At the DFT (PBE) level, Si5GeN8 in Pm (+1.5% biaxial strain in the (001) plane) shows a hole eff. mass (directional harmonic avg.) of 1.074 m_e, a total energy per atom referenced to zero strain of 6.382 meV per atom and a direction-averaged in-plane stress σ_ip (positive for tension) of 6.213 GPa.

According to DFT (PBEsol), HfCrCN in P3m1, trigonal has a DOS near E_F (about ±0.2 eV) of 0.404 states/eV per atom and a Fermi-surface average of v_F of 3.118 10⁵ m/s.

According to DFT-LDA, WMoGeSi3 in P4mm (+2% biaxial strain in the (001) plane) has a DOS near E_F (about ±0.2 eV) of 0.110 states/eV per atom, a total energy per atom referenced to zero strain of 16.23 meV per atom and a direction-averaged in-plane stress σ_ip (positive for tension) of 9.302 GPa.

According to DFT (PBEsol), TaVSe5 in Pm, monoclinic has a ΔE_f of -0.4 eV per atom.

Measurements on MgSiO3 (R-3) find a highest zone-centre phonon of 802 cm⁻¹ (powder, 293 K, Raman spectroscopy). According to DFT (PBE), magnesium metasilicate in R32, rhombohedral (remark: without LO-TO splitting) has a highest Γ-point phonon frequency of 801 1/cm.

According to SCAN, a freestanding sheet of tungsten telluride has a CBM depth below vacuum of 3.6 eV.

According to optB88-vdW, NaBaZrNbO6 in F-43m, cubic has a ΔE_f of -3.2 eV per atom.

According to DFT (PBE), Ti2YScO6 in P3m1, trigonal (1.5 GPa) has a volume per atom of 11 Å³/atom.

According to PET-MAD-S 1.6 (machine-learned potential), ordered Ge0.25Si0.75O2 in Cmmm, orthorhombic (-1.5% isotropic strain within the (010) plane) (remark: without LO-TO splitting) has a highest Γ-point phonon frequency of 946 1/cm.

According to DFT (PBEsol), Cd2Zn2S3Se in P3m1 has a Debye temperature from elastic wave velocities of 251.9 K.

At the SevenNet-l3i5 (machine-learned potential) level, Hf3P2S3 in P-62m, hexagonal (uniaxial strain ε = +2.4% along [11-20]) shows a volume per atom of 20 Å³/atom.

According to MACE-MPA-0 (machine-learned potential), Sr2NbRuO6 in C2/m, monoclinic has a wavenumber of the lowest-lying optical phonon at the Brillouin zone centre (negative if imaginary) of 53.40 1/cm.

According to r2SCAN meta-GGA, zinc-blende Si0.5Ge0.5 (remark: doubtful: it includes the strain energy of another functional's geometry) has a ΔE_f of 0.0 eV per atom.

According to DFT (PBEsol), Pb5STe4 in I4/mmm (+1% biaxial strain in the (001) plane) has a volume per atom of 33 Å³/atom.

At the PBE+D3(BJ) level, ReSeTe in P-3m1 shows a wavenumber of the lowest-lying optical phonon at the Brillouin zone centre (negative if imaginary) of 20.40 1/cm.

In the lab, unstrained GaAs (zincblende, F-43m) shows a band gap of 1.42 eV (300 K, spectroscopic ellipsometry). According to PBE0, GaAs in F-43m (on the lattice of GaP) has a calculated direct band gap of 2.914 eV.